Compound & Symmetry & System & experimental value & Functional & Calculated VBM–CBM gap [eV] \\
\hline
WP2 & I4/mmm & on the lattice of WAs2 & unstrained WP2 (Cmc21): band gap = 0 eV (a metal, no gap) & r²SCAN+rVV10 & 0.00 \\